DFT results

| Formula | Space group | Case | Theory | Remark | Magnetic moment [μ_B/atom] | observed |
|---|---|---|---|---|---|---|
| FeCo6 | Cmcm, No. 63 | - | LDA | - | 1.68 | - |
| NbZrVN3 | Fmm2, No. 42 | - | PBE | - | 0.00 | - |
| MnPt3 | Pm-3m, No. 221 | fixed MnNi3 cell | PBEsol | - | 0.90 | unstrained MnPt3 (Cu3Au type, Pm-3m): saturation moment per atom 1.01 μB (0 K, ordered state) |
| YNi4B | P6/mmm, No. 191 | - | PBE | - | 0.00 | - |
| nickel oxide | R-3m, No. 166 | [11-20] axis strained uniaxially by -1.5% | PBE+U | - | 0.00 | - |
| TiFe3Ge8 | C222, No. 21 | - | optB88-vdW | - | 0.21 | - |
| Ba3V2MoO9 | P1 | - | PBE+U | - | 0.27 | - |
| MnZnTe2 | P-3m1 | - | PBEsol | - | 1.11 | - |
| LaMnSi2 | Cmcm, No. 63 | -3% (100) biaxial strain, out-of-plane dimension fixed | PBEsol | - | 0.44 | LaMnSi2 (Cmcm): net moment 0.45 μB/atom (extrapolated to infinite field, at 4.2 K, by magnetic measurements, on a polycrystal) |
| MnFeCo3Pt3 | P4mm | - | r²SCAN | - | 1.72 | - |
| IrAg | R-3m, No. 166 | - | PBEsol | - | 0.00 | - |
| Co2CuAl | Pmmm, No. 47 | fixed Ta2CuAl cell | revPBE | - | 0.73 | - |
| VSnS3Se | P21/m, No. 11 | [001] axis strained uniaxially by -1.5% | PBE+D3(BJ) | - | 0.14 | - |
| Mg4Mn6O13 | I-43m, No. 217 | - | r²SCAN | - | 1.04 | - |
| CuSnO2 | I4mm, No. 107 | - | LDA (VWN) | doubtful | 0.00 | - |
| Ba2VNbO6 | P4/mmm | +1.5% uniaxial strain along [001], other dimensions held | PBEsol | - | 0.16 | - |
| Ba3Fe2MoO9 | P63/mmc, No. 194 | - | PBE+U | - | 0.00 | - |
| VNbO4 | Pmma | - | LDA | - | 0.27 | - |
| V2WMoS8 | P3m1 | - | LDA | - | 0.00 | - |
| Cr2VTe4 | C2/m, No. 12 | biaxially strained by -3% in the (001) plane | PBEsol | - | 1.01 | - |
| fcc cobalt | - | - | r²SCAN | - | 1.82 | saturation moment per atom 1.7 μB (fcc, approximate value) |
| Li3TiFe4O8 | P-1 | - | r²SCAN | - | 0.03 | - |
| NiMn2Zn | P4/mmm, No. 123 | - | revPBE | - | 1.92 | - |
| MgNiFe4O8 | R3m, No. 160 | [11-20]–[0001] shear strain: +1.12% | PBE | doubtful | 0.84 | MgNiFe4O8 (alloy, Fd-3m): saturation moment per atom 0.2132 μB (nanostructure, 5 K, SQUID saturation magnetization) |